DFT results

1. Cu3NbSeTe3 (space group R3m, no. 160), Sb atom occupying a Se lattice site, 1 out of 4: r²SCAN lattice constant a 8.306 Å, lattice constant c 10.34 Å, mean distance from the doped site to its 4 nearest neighbours 2.611 Å, change in volume per atom 0.730 %
2. Cu7Sn (space group Fm-3m, no. 225): r²SCAN lattice constant a 7.421 Å
3. Cu2Ga2Se3Te (space group C2, no. 5), In atom occupying a Ga lattice site, 1 out of 8: r²SCAN lattice constant a 12.72 Å, lattice constant b 5.736 Å, lattice constant c 5.748 Å, mean distance from the doped site to its 4 nearest neighbours 2.641 Å, change in volume per atom 1.494 %
4. Sr3Pd (space group Cmcm, no. 63), Ca atom occupying a Sr lattice site (14-fold site), 1 out of 18: r²SCAN lattice constant a 4.261 Å, lattice constant b 14.09 Å, lattice constant c 10.44 Å, mean distance from the doped site to its 2 nearest neighbours 2.943 Å, change in volume per atom -1.047 %
5. beta-indium monoselenide, Ta atom occupying an In lattice site, 1 out of 16: r2SCAN+D3(BJ) lattice constant a 4.017 Å, lattice constant c 16.95 Å, mean distance from the doped site to its 4 nearest neighbours 2.583 Å, change in volume per atom -0.665 %
6. Pd7Sn (space group Fm-3m, no. 225), Pb atom occupying a Sn lattice site, 1 out of 4: r²SCAN lattice constant a 7.937 Å, mean distance from the doped site to its 12 nearest neighbours 2.839 Å, change in volume per atom 0.667 %
7. TiCo6Si6 (space group P6/mmm): r²SCAN lattice constant a 4.813 Å, lattice constant c 7.412 Å, density 6.365 g/cm³, mean distance to the nearest neighbour 2.339 Å, shortest distance between two atoms 2.310 Å
8. Ca3Mg4Ge4 (space group C2/m, no. 12): r²SCAN lattice constant a 8.600 Å, lattice constant b 14.95 Å, lattice constant c 4.480 Å
9. Ta3GeN (space group Cmcm, no. 63): r²SCAN lattice constant a 3.335 Å, lattice constant b 10.47 Å, lattice constant c 8.172 Å
10. BaCu2O2 (space group I41/amd, no. 141), Rh atom occupying a Cu lattice site, 1 out of 12: r²SCAN lattice constant a 5.745 Å, lattice constant c 10.05 Å, mean distance from the doped site to its 2 nearest neighbours 1.967 Å, change in volume per atom 0.743 %
11. cristobalite-type germanium dioxide (space group P41212, no. 92), Ni atom occupying a Ge lattice site, 1 out of 8: HSE lattice constant a 5.114 Å, lattice constant c 7.176 Å, mean distance from the doped site to its 4 nearest neighbours 1.773 Å, change in volume per atom 0.200 %
12. BaScP (space group P4/nmm): r²SCAN lattice constant a 4.266 Å, lattice constant c 10.65 Å, density 3.655 g/cm³, mean distance to the nearest neighbour 2.922 Å, shortest distance between two atoms 2.684 Å
13. Zr3NbSi4C8 (space group Pm, no. 6), P atom occupying a C lattice site (site 1 of 8), 1 out of 16: r²SCAN lattice constant a 5.738 Å, lattice constant b 3.281 Å, lattice constant c 11.20 Å, mean distance from the doped site to its 4 nearest neighbours 2.305 Å, change in volume per atom 3.321 %
14. Y3PSe2, (10-10)-oriented slab, roughly 14 Å in thickness, corresponding to a {211} face of the cubic parent: GGA-PBEsol lattice constant a 3.995 Å, lattice constant b 9.861 Å, mean distance to the nearest neighbour 2.746 Å, height between the outermost atoms 12.73 Å
15. BaAg4Zn4 (space group I4/m, no. 87): r²SCAN lattice constant a 9.248 Å, lattice constant c 4.462 Å, density 7.226 g/cm³, mean distance to the nearest neighbour 2.684 Å, shortest distance between two atoms 2.563 Å
16. D024 TiPt3 (space group P63/mmc, no. 194), Bi atom occupying a Pt lattice site (site 1 of 2), 1 out of 24: r²SCAN lattice constant a 5.568 Å, lattice constant c 9.178 Å, mean distance from the doped site to its 12 nearest neighbours 2.870 Å, change in volume per atom 2.308 %
17. RuPt8 (space group I4/mmm, no. 139), Rh atom occupying a Pt lattice site (next to 10 Pt and 2 Ru), 1 out of 24: r²SCAN lattice constant a 8.332 Å, lattice constant c 3.898 Å, mean distance from the doped site to its 12 nearest neighbours 2.751 Å, change in volume per atom -0.378 %
18. ZrTiAu6 (space group C2/m, no. 12), Nb atom occupying a Zr lattice site, 1 out of 4: r²SCAN lattice constant a 8.649 Å, lattice constant b 4.333 Å, lattice constant c 8.652 Å, mean distance from the doped site to its 12 nearest neighbours 2.909 Å, change in volume per atom -0.671 %
19. NbRh (space group P4/mmm, no. 123): GGA-PBEsol lattice constant a 2.831 Å, lattice constant c 3.825 Å [expt.: a = 2.842, c = 3.809 Å (diffraction)]
20. BaAl4O7 (space group C2/c, no. 15): HSE lattice constant a 13.22 Å, lattice constant b 9.234 Å, lattice constant c 5.617 Å
21. InGa7Te3Se5 (space group P3m1), P substituting for Se (site 3 of 5), 1 in 15: r2SCAN+D3(BJ) lattice constant a 3.913 Å, lattice constant c 32.67 Å, mean distance from the doped site to its 3 nearest neighbours 2.349 Å, change in volume per atom -1.119 %
22. B20 PtAl, Ir atom occupying an Al lattice site, 1 out of 32: r²SCAN lattice constant a 4.885 Å, mean distance from the doped site to its 7 nearest neighbours 2.738 Å, change in volume per atom 0.352 %
23. Cd7S3SeTe3 (space group Cm, no. 8): r²SCAN lattice constant a 7.594 Å, lattice constant b 4.384 Å, lattice constant c 25.25 Å
24. AlB3P3As (space group Pm, no. 6), Te atom occupying an As lattice site, 1 out of 8: r²SCAN lattice constant a 5.690 Å, lattice constant b 3.390 Å, lattice constant c 5.996 Å, mean distance from the doped site to its 4 nearest neighbours 2.331 Å, change in volume per atom 0.977 %